K2TiSi6O15 (P21): calculated and measured properties

Volume: calculated: r²SCAN 13.61 Å³/atom | measured: 13.58 Å³/atom (293 K, diffraction)